First-principles data

compound	space group	case	method	remark	theoretical energy band gap [eV]	measured
Ni8N	Fm-3m	-	PBEsol+SOC	-	0.00	-
InBi	#129	(100) in-plane biaxial strain of -3.6%	sX-LDA	-	0.00	-
ZrSnSe2S2	#81	(110) in-plane biaxial strain of +0.8%	HSE06@PBE	-	2.05	-
La2InO2	#139	-	HSEsol	-	0.00	-
WNi4	#87	in the unit cell of MnNi4	PBEsol+DMFT	-	0.00	-
Cd3S2Se	#186	under 2 GPa pressure	B3PW91	-	2.17	-
Rb3RhO4	#139	-1% [100] uniaxial strain	HSE06	-	1.06	-
C6N4	#14	+1.6% (010) biaxial strain, out-of-plane dimension fixed	DD-RSH-CAM	-	4.64	-
D022 VAl3	-	-	HISS	-	0.00	-
Ag2AlGaSTe3	P1	-	SOGGA11-X	-	3.43	-
Ba2MgN6Si6O6	#148	-	r2SCAN	-	4.91	-
C10H8BI2N2	#2	-	HISS	-	0.00	-
InSe	C2/m	-	HSE06+D3	doubtful: the k-points may have missed a band edge, or a crossing of bands	1.91	InSe (phase not stated): band gap 1.27 eV (single crystal, n-type, long-wavelength photoresponse cut-off, photocurrent spectrum cut-off)
skippenite (Bi2Se2Te)	#166	-	LDA	-	0.70	Bi2Se2Te (alloy, R-3m): band gap 0.25 eV (ARPES at 10-80 K)
RuIrNi2Al4	#25	-	PBEsol	-	0.00	-
LaScO	#129	-	LDA	-	0.00	-
Sn3CdS4	P-43m	-	HSE06	-	0.73	-
LiIn2GaI4	P2/m	-	MN15	-	2.36	-
HfCoNiSi3	#160	(0001) in-plane biaxial strain of +1.5%	PBEsol	-	0.00	-
Hf2ZrS4Te2	P3m1	-	HSEsol	-	0.00	-
ordered Mg0.4Zn0.6S0.2Se0.8	#160	(10-10) in-plane biaxial strain of +3%	PBEsol	-	1.22	-
ordered CuGaSe1.75Te0.25	#156	-	TASK	-	0.00	-
Pb2SnZnS4	#6	-	HSE06	-	1.92	-
BaAl2ZrO6	I-42m	-	LAK	-	3.46	-